Q: What does SevenNet-0 (machine-learned potential) give for rhombohedral MgMn3AuSn in R3m (remark: not the ground state; doubtful: it relaxed to a cell whose proportions differ from the given one's by over 8%)?
A: The mean atomic volume is 18 Å³/atom.

Task: estimate the rMS-RPBEl result for tetragonal GePdNi2Si2 in P4mm.
Answer: mean atomic volume 13 Å³/atom

Q: What does r2SCAN meta-GGA give for cubic NiAlGe in F-43m (at 12 GPa)?
A: The mean atomic volume is 14 Å³/atom.

Q: What does DFT (PBEsol) give for CrB-type ScSi in Cmcm?
A: The mean atomic volume is 18 Å³/atom.

Q: What does mBEEF give for tetragonal YTi2Ge2 in I4/mmm?
A: The mean atomic volume is 19 Å³/atom.

Q: What does MACE-MPA-0 (machine-learned potential) give for monoclinic CdZrGeO5 in C2/c?
A: The mean atomic volume is 15 Å³/atom.

Task: estimate the DFT (PBEsol) result for triclinic Na2YAuI5Br in P1.
Answer: mean atomic volume 36 Å³/atom

Task: estimate the DFT-LDA result for orthorhombic Cd3Zn2Se2Te3 in Imm2 (+2% biaxial strain in the (010) plane).
Answer: mean atomic volume 29 Å³/atom

Task: estimate the r²SCAN+rVV10 result for Cd6SSe2Te3 in Pm.
Answer: mean atomic volume 31 Å³/atom

Task: estimate the AM05 result for tetragonal Ac3O4Br in P4/mmm.
Answer: mean atomic volume 22 Å³/atom

In experiments on unstrained LiNbO3 (R3c), the volume is 10.62 Å³/atom (diffraction).
Q: What does r2SCAN meta-GGA give for ferroelectric LiNbO3 in R3c (+1% biaxial strain in the (0001) plane)?
A: The mean atomic volume is 11 Å³/atom.

As measured, PbSe (Fm-3m) has a volume of 28.67 Å³/atom (298 K, diffraction).
Task: estimate the PET-MAD-S 1.6 (machine-learned potential) result for rock salt PbSe.
Answer: mean atomic volume 30 Å³/atom